| compound | symmetry | system | theory | remark | result | experimental value |
|---|---|---|---|---|---|---|
| Cu2HgSnSeS2Te | Cm | - | PET-OMAD-S (machine-learned potential) | without LO-TO splitting | highest optical phonon frequency at Γ 293 cm^-1 | - |
| rutile TaO2 | P42/mnm | +2.25% uniaxial strain along [100] | LAK | - | near-Fermi-level density of states (DOS, window half-width ≈ 0.2 eV) 0.340 states/eV per atom | - |
| LaLuO<sub>3</sub> | P3m1, No. 156 | - | optB88-vdW | - | hole eff. mass (directional harmonic avg.) 1.159 m0 | - |
| Sr<sub>4</sub>GeSeI<sub>2</sub> | P2/m, No. 10 | - | LDA | doubtful: the gap is so narrow that the bands may be crossed or inverted | calculated direct gap E<sub>g</sub>,dir 0.081 eV | - |
| Ag4IrNiAl6 | P4mm | - | r2SCAN | - | formation energy per atom -0.27 eV/atom | - |
| Hf<sub>3</sub>TiTa<sub>4</sub>Si<sub>4</sub> | Amm2, No. 38 | uniaxially strained by -3% along [010] | r2SCAN | - | volume 17.1 Å^3/atom | - |
| Ga<sub>4</sub>Se<sub>3</sub>S | Cm, No. 8 | [010], [100] shear strain component = +2.25% | r2SCAN+D3(BJ) | - | hole eff. mass (directional harmonic avg.) 0.359 m0; E(ε) − E(0) 0.417 meV/atom; σ<sub>shear</sub> 0.240 GPa | - |
| MgHgSe2 | Cm | - | PBEsol | - | total energy with respect to the Cm-ordered phase -0.445 meV/atom | - |
| Rb3ReO4 | Imm2 | +2.4% uniaxial strain along [001] | r2SCAN0 | - | calculated bandgap energy 4.05 eV | - |
| In<sub>3</sub>GaS<sub>4</sub>Te<sub>2</sub> | Cm, No. 8 | P = 3 GPa | PBEsol | doubtful: the average over energy may be far from the value at the Fermi level itself, and can even change the other way | near-Fermi-level density of states (DOS, window half-width ≈ 0.2 eV) 0.080 states/eV per atom | - |
| GaSc2N3 | Cmcm | Cmcm order with 67% unlike pairs | PET-MAD-S 1.6 (machine-learned potential) | - | total energy with respect to the Amm2-ordered phase -7.646 meV/atom | - |
| HfZrTaS<sub>6</sub> | R3, No. 146 | - | r2SCAN+D3(BJ) | - | calculated density 5.591 g/cm³; average distance from each atom to its closest neighbor 2.488 Å; a-axis lattice constant 6.129 Å; lattice parameter c 17.61 Å; mean bond length between the S site and its 3 nearest neighbours 2.520 Å | - |
| SrPdSn<sub>2</sub> | Cmcm, No. 63 | - | HSE06 | - | calculated bandgap energy 0.00 eV | - |
| Mg<sub>3</sub>In<sub>2</sub>O<sub>6</sub> | R3m, No. 160 | - | r2SCAN | - | shear modulus (VRH average) 51.40 GPa; Hill Young's modulus E<sub>H</sub> 136.9 GPa; C<sub>11</sub> 221.5 GPa; C<sub>12</sub> 138.2 GPa; C<sub>13</sub> 81.83 GPa | - |
| TaPd2In | P4/mmm | - | HSE12s | - | calculated bandgap energy 0.00 eV | - |
| Ni<sub>3</sub>CuInBi | P3m1, No. 156 | - | PBEsol | - | volume 14.4 Å^3/atom | - |
| Ru9Rh | P-6m2 | - | SevenNet-0 (machine-learned potential) | - | shear modulus (VRH average) 22.77 GPa; Hill Young's modulus E<sub>H</sub> 66.53 GPa; C<sub>11</sub> 297.4 GPa; C<sub>12</sub> 276.0 GPa; C<sub>13</sub> 260.5 GPa; C<sub>33</sub> 372.3 GPa | - |
| InFeRh<sub>4</sub>Al<sub>2</sub> | P4/mmm, No. 123 | - | N12 | not the ground state | near-Fermi-level density of states (DOS, window half-width ≈ 0.2 eV) 0.621 states/eV per atom; spin polarization P close to the Fermi level -67.11 %; maximum local spin moment 2.984 μ_B | - |
| In3BNAs3 | R3m | - | SOGGA | doubtful: it includes the strain energy of another functional's geometry | formation energy per atom 0.63 eV/atom | - |
| Hf<sub>5</sub>Ru | P4/mmm, No. 123 | - | PBEsol | - | volume 19.9 Å^3/atom | - |
| CSe<sub>2</sub> | P4<sub>2</sub>/mnm, No. 136 | - | r2SCAN+D3(BJ) | doubtful | conduction-band effective mass 1.13 m0 | - |
| CaInAlSe4 | I-4 | -1% biaxial strain in the (100) plane | HSE06 | - | volume 29.5 Å^3/atom | - |
| Ti<sub>5</sub>Sn | Cmmm, No. 65 | - | MACE-MPA-0 (machine-learned potential) | - | compression modulus 107 GPa | - |
| ScCuS<sub>2</sub> | R-3m, No. 166 | - | MACE-MPA-0+D3(BJ) (machine-learned potential) | - | formation energy per atom -1.25 eV/atom | - |
| H<sub>2</sub>Pb<sub>2</sub>O<sub>3</sub> | P-3m1, No. 164 | - | HSE06 | - | calculated bandgap energy 1.52 eV | - |
| CePt<sub>2</sub>Al<sub>2</sub> | P4/nmm, No. 129 | - | PBEsol | - | calculated density 10.58 g/cm³; average distance from each atom to its closest neighbor 2.623 Å; a-axis lattice constant 4.182 Å; lattice parameter c 10.49 Å; mean bond length between the Ce site and its 16 nearest neighbours 3.278 Å | - |
| Ga<sub>4</sub>Al<sub>2</sub>AsSb<sub>5</sub> | C2, No. 5 | -0.5% biaxial strain parallel to (001) | HSE06 | - | maximum distance from Sb to its first-shell neighbors 2.669 Å; strain component in the direction normal to (001) 0.360 % | - |
| NiAg | Pmma, No. 51 | - | PBEsol | - | Poisson's ratio from the Hill-averaged bulk and shear moduli 0.384; v<sub>L</sub> (polycrystal) 4.545 km/s; transverse elastic wave velocity in the polycrystal 1.972 km/s; Debye temperature derived from elastic moduli 278.6 K | - |
| UCoGa5 | P4/mmm | +1% biaxial strain in the (001) plane | WC | - | near-Fermi-level density of states (DOS, window half-width ≈ 0.2 eV) 0.643 states/eV per atom | - |
| Sc<sub>5</sub>Ag<sub>4</sub>Cd | P4/mmm, No. 123 | - | MACE-MPA-0 (machine-learned potential) | - | compression modulus 70 GPa | - |
| Ca<sub>2</sub>TcO<sub>4</sub> | I4/mmm, No. 139 | - | PBEsol | - | volume 12.4 Å^3/atom | - |
| h-ZrRuP | P-62m | -0.5% biaxial strain in the (11-20) plane | r2SCAN | - | a-axis lattice constant 6.432 Å; lattice parameter c 3.787 Å; calculated density 8.161 g/cm³; average distance from each atom to its closest neighbor 2.537 Å; minimum distance from Ru to its nearest neighbors 2.458 Å; maximum distance from Ru to its first-shell neighbors 3.011 Å | unstrained ZrRuP (P-62m): a = 6.459, c = 3.778 Å (powder X-ray diffraction) |